Simulation summary

r2SCAN gives ScNiAs (space group No. 216) (on the lattice of ScPdAs) a magnetization M of 0.00 Bohr magnetons per atom. LDA gives VO3 (space group No. 182) (remark: doubtful: the run may have ended in a false, metastable or unconverged electronic or spin state) a magnetization M of 0.00 Bohr magnetons per atom. In the lab, unstrained Co2FeAl (Heusler, Fm-3m) shows a saturation moment per atom of 1.3 μB (polycrystal, 4.2 K, SQUID magnetometry). r2SCAN predicts that full-Heusler Co2FeAl (+1.5% uniaxial strain along [111]) has a magnetization M of 1.25 Bohr magnetons per atom. TASK predicts that Li2GaVO4 (space group No. 82) has a magnetization M of 0.25 Bohr magnetons per atom. HISS predicts that FeGa2 (space group No. 47) has a magnetization M of 0.00 Bohr magnetons per atom. HSE12s predicts that Zr2Hf2CoIrSi4 (space group C222) (on the lattice of Zr2Ta2CoIrSi4) has a magnetization M of 0.18 Bohr magnetons per atom. PBEsol predicts that Mo2Mn3Si (space group R-3m) has a magnetization M of 0.60 Bohr magnetons per atom. HSE12s predicts that Fe2As2O7 (space group No. 12) (remark: doubtful: it relaxed to a cell whose proportions differ from the given one's by over 8%) has a magnetization M of 0.73 Bohr magnetons per atom. r2SCAN+rVV10 gives CrCdAlF6 (space group P312) (on the lattice of CrCdInF6) a magnetization M of 0.33 Bohr magnetons per atom. vdW-DF-cx predicts that CrIr3 (space group No. 166) has a magnetization M of 0.28 Bohr magnetons per atom. LDA gives MnSiO3 (space group No. 51) (remark: not the ground state) a magnetization M of 1.00 Bohr magnetons per atom. PBEsol+SOC predicts that CoTiNi2N (space group No. 123) (on the lattice of CoPtNi2N) (remark: doubtful) has a magnetization M of 0.12 Bohr magnetons per atom. PBE0 predicts that MgVI4 (space group No. 166) (+1.2% uniaxial strain along [11-20]) has a magnetization M of 0.50 Bohr magnetons per atom. PBEsol gives Fe3Cu4Ga (space group No. 123) a magnetization M of 0.87 Bohr magnetons per atom. r2SCAN gives full-Heusler MnRu2Sb a magnetization M of 1.02 Bohr magnetons per atom. HSE12s predicts that Zr2Ta2CoIrSi4 (space group C222) has a magnetization M of 0.34 Bohr magnetons per atom. When Ni3Co (alloy, Fm-3m) is measured, the saturation moment per atom is 0.9625 μB (magnetic induction). HSE06 gives L12 Ni3Co (space group No. 221) a magnetization M of 1.06 Bohr magnetons per atom. HSE06 predicts that Mn2Pb3Se2Te3 (space group No. 160) (remark: not the ground state) has a magnetization M of 1.00 Bohr magnetons per atom. r2SCAN predicts that Cu2SnGeO6 (space group No. 25) (remark: not the ground state) has a magnetization M of 0.20 Bohr magnetons per atom. LDA predicts that FeCoNi2 (space group No. 123) (+2% biaxial strain in the (001) plane, other dimensions held) has a magnetization M of 1.33 Bohr magnetons per atom. PBEsol predicts that AgCo2BO4 (space group No. 121) (remark: not the ground state) has a magnetization M of 0.75 Bohr magnetons per atom. r2SCAN+rVV10 gives MgFe2O3 (space group No. 12) (at 3 GPa) (remark: not the ground state) a magnetization M of 0.00 Bohr magnetons per atom. vdW-DF-cx gives MnReRh4Al6 (space group No. 139) a magnetization M of 0.25 Bohr magnetons per atom. HSE06 predicts that Hf2VS3Se3 (space group P3m1) has a magnetization M of 0.12 Bohr magnetons per atom.